Calculated properties

rutile vanadium dioxide(100) [P4<sub>2</sub>/mnm] (11.5 Å thick layer) was studied in PBE+U, where its spin polarization ratio near the Fermi energy equals 100 % and its highest spin moment of any atom equals 1.401 μ_B. The (0001) surface of Mn3Sn [P63/mmc] (6.5 Å film) was studied in DFT (PBE), where its spin polarization ratio near the Fermi energy equals -41.97 % and its highest spin moment of any atom equals 3.361 μ_B. Within DFT (PBEsol), a Cu<sub>Co</sub> center (next to 8 Co and 4 Ta) in TaNbCo<sub>6</sub> [P4/mmm] (Cu doping level: 16.7%) (remark: doubtful) is found to have a spin polarization ratio near the Fermi energy of -16.04 %. A Mn<sub>Ti</sub> center in Zr<sub>2</sub>TiN<sub>3</sub> [P-3m1] (substituted fraction x = 1/4) was studied in DFT (PBEsol), where its spin polarization ratio near the Fermi energy equals 9.45 %. CeAgCuGe<sub>2</sub>(100) [I-4m2] (4.2 Å thick layer) was studied in DFT (PBE), where its spin polarization ratio near the Fermi energy equals 71.83 % and its highest spin moment of any atom equals 0.833 μ_B. Hf<sub>2</sub>ZrTiCl<sub>12</sub> [P-31m] was studied in r2SCAN+D3(BJ) (remark: doubtful: the k-mesh, or the interpolation on it, may be too coarse), where its spin polarization ratio near the Fermi energy equals 64.81 % and its highest spin moment of any atom equals 0.596 μ_B. Fe<sub>2</sub>PtNi<sub>9</sub>(0001) [P-3m1] (6.2 Å thick layer) was studied in r2SCAN meta-GGA (remark: doubtful), where its spin polarization ratio near the Fermi energy equals -71.48 %. Within r2SCAN meta-GGA, CoPtAgAl(110) [F-43m] (6.4 Å thick layer) is found to have a spin polarization ratio near the Fermi energy of -23.06 %. Within DFT (PBEsol), the (11-20) surface of FeSe [P63/mmc] (7.4 Å film) is found to have a spin polarization ratio near the Fermi energy of -41.25 % and a highest spin moment of any atom of 1.018 μ_B. Within DFT (PBEsol), NiFe(11-20) [P-6m2] (6.2 Å thick layer) (remark: doubtful) is found to have a spin polarization ratio near the Fermi energy of -67.00 %. Within DFT (PBEsol), a Fe<sub>Ni</sub> center (site 3 of 3) in NiCu [P-6m2] (Fe doping level: 20%) is found to have a spin polarization ratio near the Fermi energy of -39.18 % and a highest spin moment of any atom of 2.291 μ_B. Mn2AsPO8 [Amm2] was studied in DFT-LDA (remark: doubtful: the average over energy may be far from the value at the Fermi level itself, and can even change the other way), where its spin polarization ratio near the Fermi energy equals 99.72 %. Within DFT (PBEsol), a neutral v<sub>Fe</sub> center (4-fold site) in Fe<sub>5</sub>ZnO<sub>8</sub> [F-43m] (supercell size: 28 atoms) is found to have a spin polarization ratio near the Fermi energy of -58.95 %, a cell spin magnetic moment of 13 μ_B and a highest spin moment of any atom of 3.386 μ_B. nickel(II) oxide [Fm-3m] was studied in DFT (PBE) (remark: not the ground state), where its spin polarization ratio near the Fermi energy equals -12.36 % and its highest spin moment of any atom equals 1.450 μ_B. In the lab, NiO (Fm-3m) shows an ordered moment of 2.2 μB (for Ni, 300 K, magnetic X-ray scattering). Within r2SCAN meta-GGA, the (10-10) surface of MnBi [P63/mmc] (7.3 Å film) (remark: doubtful) is found to have a spin polarization ratio near the Fermi energy of -23.36 %. Within DFT (PBEsol), a Pt<sub>Co</sub> center (next to 6 Co, 3 Mo and 3 W) in WMo<sub>3</sub>Co<sub>4</sub> [P-6m2] (Pt doping level: 6.25%) is found to have a spin polarization ratio near the Fermi energy of -12.33 %. Fe<sub>2</sub>AlB<sub>2</sub> MAB phase was studied in DFT-LDA, where its spin polarization ratio near the Fermi energy equals -10.32 % and its highest spin moment of any atom equals 1.401 μ_B. In experiments on Fe2AlB2 (Cmmm), the ordered moment is 1 μB (orthorhombic AlFe2B2 type, powder, for Fe, magnetometry). Within DFT (PBE), Fe<sub>2</sub>CoPd(110) [P4/mmm] (7.6 Å thick layer) (remark: doubtful) is found to have a spin polarization ratio near the Fermi energy of -54.92 %. Within r2SCAN meta-GGA, a (100) film of CoFe (about 8 Å thick, with Pt for the outermost Fe) (remark: doubtful) is found to have a spin polarization ratio near the Fermi energy of -65.32 %. Within r2SCAN meta-GGA, a Cu<sub>Mn</sub> center in L21 MnFe<sub>2</sub>Si (substituted fraction x = 1/8) is found to have a spin polarization ratio near the Fermi energy of 60.61 %, a cell spin magnetic moment of 24.02 μ_B and a highest spin moment of any atom of 2.940 μ_B. CeRuPO [P4/nmm] was studied in DFT (PBEsol), where its spin polarization ratio near the Fermi energy equals 58.92 % and its highest spin moment of any atom equals 0.484 μ_B. Within WC, the (111) facet of awaruite (Ni<sub>3</sub>Fe) (8.1 Å thick layer) (remark: doubtful) is found to have a spin polarization ratio near the Fermi energy of -63.83 %. Within BLYP, TiNbO<sub>4</sub>(100) [I-4m2] (5.9 Å thick layer) (remark: doubtful) is found to have a spin polarization ratio near the Fermi energy of 20.79 %. CoCu(11-20) [P-6m2] (7.4 Å thick layer) was studied in DFT (PBE) (remark: doubtful), where its spin polarization ratio near the Fermi energy equals -71.16 %.